Computed values

Crystal, Space group, System, expt., Functional, Remark, Result
HfTiCN, No. 187, 2/2 superlattice, -, MACE-MPA-0 (machine-learned potential), -, bulk modulus B_0 238 GPa
GaSe, -, sheet, -, PBEsol+D3(BJ), -, formation enthalpy -0.44 eV atom⁻¹
TaWCN, No. 156, -, -, DFT-PBE, -, density of electronic states g(E) within roughly 0.4 eV on either side of the Fermi level 0.254 states/eV per atom
TiMoC, P3m1, -, -, BLYP, doubtful: it includes the strain energy of another functional's geometry, formation enthalpy -0.50 eV atom⁻¹
MoS2, -, "two-dimensional structure, bilayer, 0° twist, S atop S", -, PBE+D3(BJ), -, ionization potential 5.70 eV
WSeTe, -, "two-dimensional structure, untwisted bilayer, Se facing a hollow of the other layer", -, HSE03, doubtful, ionization potential 4.17 eV
tetragonal WSi2, No. 139, -, "shear modulus = 204 GPa, Young's modulus = 468 GPa, C11 = 442.8 GPa, C12 = 121.7 GPa, C13 = 81 GPa, C33 = 552.3 GPa", SevenNet-0 (machine-learned potential), -, shear modulus (VRH average) 64.67 GPa; modulus of elasticity (Hill average) 176.5 GPa; C11 265.4 GPa; C12 163.1 GPa; C13 180.2 GPa; C33 440.4 GPa
epsilon-TiH2, No. 139, -, -, DFT-PBEsol, -, density of electronic states g(E) within roughly 0.4 eV on either side of the Fermi level 0.392 states/eV per atom
Hf3ZrSiCN2, P1, 2 + 2 superlattice, -, PET-MAD-S 1.6 (machine-learned potential), -, bulk modulus B_0 162 GPa
ordered Mo0.5W0.5Si2, No. 59, 2/2 superlattice, -, DFT-PBEsol, -, mass per unit volume 8.120 g/cm³; mean distance to the closest neighbouring atom 2.592 angstrom; a 3.200 angstrom; lattice constant b 7.826 angstrom; length of lattice vector c 6.405 angstrom; mean nearest-neighbour (NN) distance of molybdenum for a coordination number of 10 2.608 angstrom
c-Si, -, -, "shear modulus = 66.7 GPa (298 K, Voigt-Reuss-Hill average), Young's modulus = 163 GPa (single crystal, listed for {111} crack plane), C11 = 167.72 GPa, C12 = 63.9 GPa (diamond, 300 K), C44 = 80 GPa (cubic)", DFT (LDA), -, shear modulus (VRH average) 63.53 GPa; modulus of elasticity (Hill average) 156.2 GPa; C11 160.1 GPa; C12 64.25 GPa; C44 76.74 GPa
RbNaLi2Se4, P-3m1, 2 + 2 superlattice, -, PET-OMAD-S+D3(BJ) (machine-learned potential), -, cell volume per atom 23.4 Å3/atom